SCC-DFTB+LJ (tight binding) predicts that C22H12S2 in P21 (+4.5% shear strain between [010] and [100]) (remark: doubtful: the cells may differ in a second way, such as a distortion that only some of them made, so their differences needn't come from the stated change) has a theoretical E_g (direct) of 1.765 eV.

SCAN+rVV10 predicts that ordered Si1.5Ge0.5C in #36 (uniaxially strained by +1% along [100]) has a theoretical E_g (direct) of 1.731 eV.

OFR2 predicts that Ir3Pt2Al5 in #123 (+2% equibiaxial strain in (001)) has a density of states N(E) averaged over approximately E_F ± 0.2 eV of 0.288 states/eV per atom and a mean in-plane normal stress in the tension-positive convention of 2.300 GPa.

DFT (r2SCAN) predicts that ScTa6Nb2 in #164 has a lattice constant a of 4.704 Å, a cell length c of 8.727 Å, a density ρ of 13.07 g/cm3, a mean distance to the closest neighbouring atom of 2.811 Å, a shortest Nb–neighbor distance in the first coordination shell of 2.747 Å and a longest Nb–neighbour distance in the first coordination sphere of 2.908 Å.

Experiment gives USSe (Pnma) a saturation moment per atom of 0.3633 μB (2 K, SQUID magnetometry). hybrid DFT (HSE06) predicts that USSe in #62 has a net magnetization of 0.67 Bohr magnetons per atom.

DFT (PBEsol) predicts that Pb2AlNbO6 in #225 (uniaxial ε_[110] = +2.4%, ε_⊥ = 0) has a hole effective mass m_h* harmonically averaged over directions of 0.417 m₀, a strain energy per atom of 6.087 meV/atom and a longitudinal stress in uniaxial tension (+) or compression (−) of 7.100 GPa.

SevenNet-0 (machine-learned potential) gives Ti4NbC3N2 in #166 a C44 of 164.4 GPa, a ν (Hill average) of 0.284, a longitudinal acoustic velocity (polycrystalline average) of 9.035 km/s, a polycrystalline transverse sound velocity of 4.962 km/s and a Θ_D (elastic) of 758.3 K.

r2SCAN+rVV10 gives Si2H7NS in #9 (+1.5% (001) biaxial strain, out-of-plane dimension fixed) a mean distance to the closest neighbouring atom of 1.376 Å, a shortest N–neighbor distance in the first coordination shell of 1.027 Å and a longest N–neighbour distance in the first coordination sphere of 1.048 Å.

DD-r2SCANH gives LaH2Cl in #166 a theoretical bandgap energy of 3.95 eV.

HSE06+D3 predicts that O1-NiO2 (uniaxially strained by +3% along [0001]) has a volume of 10.4 Å3/atom.

rev-vdW-DF2 predicts that Pb2Sn6Se7S in #8 (+2% equibiaxial strain in (010)) has a theoretical bandgap energy of 0.46 eV.

r2SCAN+rVV10 predicts that C6H16I2N2Pd in #15 (under 1 GPa) has a longest Pd–neighbour distance in the first coordination sphere of 2.125 Å and a (V − V_0)/V_0 of -5.959 %.

MACE-MPA-0 (machine-learned potential) predicts that MnRuSi4 in #123 has a bulk elastic modulus of 183 GPa.

r2SCAN+D3(BJ) gives C4H10N2Se4 in P21/c a density of states N(E) averaged over approximately E_F ± 0.4 eV of 0.116 states/eV per atom.

EAM (force field) predicts that Pt7Pd in #225 (under 3 GPa) has a volume of 14.8 Å3/atom.

SCAN predicts that YTiTaO6 in #102 (remark: doubtful: it includes the strain energy of another functional's geometry) has a formation energy from the elements of -3.45 eV per atom.

DFT (PBEsol) gives Hf4Fe3Pt in #47 (spin-unpolarized) a theoretical bandgap energy of 0.00 eV.

When MnWO4 (P2/c) is measured, the ordered moment is 4.5 μB (wolframite, monoclinic P2/c, for Mn, 9 K, neutron diffraction). PBEsol+U gives MnWO4 in P2/c a highest spin moment of any atom of 4.108 Bohr magnetons.

r2SCAN+rVV10 predicts that BaPdPO6 in #149 has a volume of 13.4 Å3/atom.

Experimentally, C20H17N3O3 (P1) at ambient pressure has a volume of 10.45 Å³/atom (293 K, diffraction). MACE-MPA-0+D3(BJ) (machine-learned potential) gives C20H17N3O3 in #1 (under 4 GPa) a volume of 8.5 Å3/atom.

PBEsol+DMFT gives CrV3P4 in #6 (constrained to the CrMn3P4 lattice) a maximum long-time d-shell magnetic moment in the paramagnetic phase of 0.218 Bohr magnetons, a largest instantaneous d-shell moment m_inst of 1.873 Bohr magnetons and an effective mass enhancement of 1.238.

When SiO2 (P3221) is measured, the volume is 12.55 Å³/atom (diffraction). DFT (r2SCAN) predicts that SiO2 in #141 has a volume of 8.5 Å3/atom.

DFT (r2SCAN) predicts that CdIn2Se4 in #111 has a C33 of 44.50 GPa, a C44 of 22.52 GPa, a ν (Hill average) of 0.290, a longitudinal acoustic velocity (polycrystalline average) of 3.271 km/s, a polycrystalline transverse sound velocity of 1.778 km/s and a Θ_D (elastic) of 191.9 K.

Measurements on Kr (Fm-3m) find a band gap of 11.59 eV. rVV10 gives Kr in #194 a theoretical bandgap energy of 6.77 eV.